Task: estimate the DFT (PBEsol) result for a (0001)-oriented film of W₂Mo₅ (around 13 Å thick, {111} surface in the parent cubic setting, substitutional Ta on the outermost Mo sites).
Answer: theoretical E_gap 0.0 eV

Task: estimate the HSE06@PBE result for a sheet of MoSSe [P-3m1] (4 layers).
Answer: theoretical E_gap 1.2 eV
Experimentally, MoSSe (Janus 1H monolayer, P3m1) has an optical gap of 1.75 eV (monolayer, 77 K, photoluminescence).

Task: estimate the WC result for ordered Si₀.₅Ge₀.₅O₂ [No. 173].
Answer: theoretical E_gap 4.2 eV

Q: What does PBE0@PBE give for a (11-20)-oriented film of Al₄PAs₂Sb (~8 Å thick, indexed on the ordered crystal's axes)?
A: The theoretical E_gap is 2.2 eV.

Q: What does HSE06@PBE give for a 2D sheet of BN [No. 187] (5-layer slab)?
A: The theoretical E_gap is 5.7 eV.
In the lab, BN (P-6m2) shows an optical gap of 6.1 eV (film, 1 layer, 10 K, deep-UV reflectance and photoluminescence).

Task: estimate the PBE0@PBE result for a sheet of Ge2AsP [Cm] (2 layers).
Answer: theoretical E_gap 1.9 eV

Q: What does DFT-LDA give for Cd₄Zn₂TeS₅ [No. 5]?
A: The theoretical E_gap is 1.1 eV.

Q: What does HSE06@PBE give for the (100) surface of NaLaCd4P4 [P2/m] (7.0 Å film)?
A: The theoretical E_gap is 1.7 eV.

Task: estimate the PBE0@PBE result for a 2D sheet of rhombohedral BiI₃ (1 monolayer) (remark: doubtful: the k-points may have missed a band edge, or a crossing of bands).
Answer: theoretical E_gap 4.0 eV
Experiment gives BiI3 (6-layer polytype, R-3) a band gap of 2.8 eV (film, 1 layer, scanning tunnelling spectroscopy).

Q: What does HSE06@PBE give for the (001) surface of InGaAlN3 [P21] (4.9 Å film)?
A: The theoretical E_gap is 2.4 eV.

Q: What does r2SCANh give for Li₂ScBiS₄ [No. 12]?
A: The theoretical E_gap is 2.4 eV.

Task: estimate the HSEsol result for the (100) surface of TiWO5 [Pmn21] (5.7 Å film).
Answer: theoretical E_gap 3.1 eV

Q: What does DFT (PBE) give for ordered Sr₀.₂₅Ca₀.₇₅O(11-20) surface [No. 166] (thickness t = 5.2 Å)?
A: The theoretical E_gap is 1.4 eV.

Q: What does HSE06@PBE give for the (010) surface of InGaAlP3 [Imm2] (4.0 Å film)?
A: The theoretical E_gap is 2.5 eV.

Q: What does DFT (PBE) give for ordered Ba₀.₂₅Sr₀.₇₅ [No. 225]?
A: The theoretical E_gap is 0.0 eV.

Task: estimate the AM05 result for Bi₂FeRuO₆ [No. 146].
Answer: theoretical E_gap 0.0 eV

Q: What does DFT (PBE) give for GdH₃O₃ [No. 176]?
A: The theoretical E_gap is 3.3 eV.

Q: What does DFT (PBEsol) give for NaCl-type LuBi(001) surface (thickness t = 6.1 Å)?
A: The theoretical E_gap is 0.0 eV.
In experiments on bulk LuBi (Fm-3m), the band gap is 0 eV (metallic, no gap).

Task: estimate the PW91 result for cubic perovskite BaRuO3 [Pm-3m].
Answer: theoretical E_gap 0.0 eV

Task: estimate the DFT (PBEsol) result for SnO₂(0001) surface [No. 154] (thickness t = 10.6 Å).
Answer: theoretical E_gap 1.7 eV
Measurements on bulk SnO2 (P42/mnm) find a band gap of 3.5 eV (approximate).

Q: What does HSE06@PBE give for ZnHfO2F2 [Cm]?
A: The theoretical E_gap is 5.5 eV.

Q: What does DFT (PBE) give for orthorhombic TiNiSi(001) surface (thickness t = 3.5 Å)?
A: The theoretical E_gap is 0.0 eV.

Task: estimate the RPBE result for NaLiNb₂O₆ [No. 146] (remark: doubtful: this method may have relaxed the cell to another structure than the given one).
Answer: theoretical E_gap 4.0 eV

Task: estimate the PBE0@PBE result for ordered Al₀.₇₅Ga₀.₂₅P(010) surface [No. 8] (thickness t = 5.8 Å).
Answer: theoretical E_gap 2.6 eV